Computed values

[r2SCAN] ZrNF (space group R-3m): formation energy = -2.72 eV per atom
[r2SCAN] tetragonal CuCd2InSe4 (space group I-42m, No. 121): magnetic moment = 0.00 μB per atom
[r2SCAN] orthorhombic Ti3ZnO (space group Cmcm, No. 63), (0 1 1) surface plane: surface energy = 2.08 J/m²
[r2SCAN] MnFeO(PO4) (space group Pnma): largest atomic moment = 4.00 μB, magnetisation = 0.00 T, lead of parallel spins over the best other order = -199 meV per magnetic atom
[r2SCAN] monoclinic Ir2Pt4Si5 (space group P21/m, No. 11): shear modulus = 75.1 GPa, Young's modulus = 201 GPa
[r2SCAN+U+rVV10] vivianite-type Ni3(PO4)2·8H2O: volume = 7.7 Å³ per atom; vs lab value: volume 7.99 Å³/atom (298 K, diffraction)
[r2SCAN] triclinic RbHSeO3 (space group P-1, No. 2): volume = 15.7 Å³ per atom
[r2SCAN+rVV10] chalcopyrite lithium gallium telluride (space group I-42d, No. 122): bulk modulus = 31 GPa
[r2SCAN] Ga4GeS4 (space group Pa-3): formation energy = -0.68 eV per atom
[r2SCAN] CsCl-type iron rhodium, (1 1 0) surface plane: work function = 4.78 eV
[r2SCAN] orthorhombic Y2Ir2Si (space group Immm, No. 71): formation energy = -1.01 eV per atom
[r2SCAN] cubic Ti3TaC4 (space group Pm-3m, No. 221): bulk modulus = 286 GPa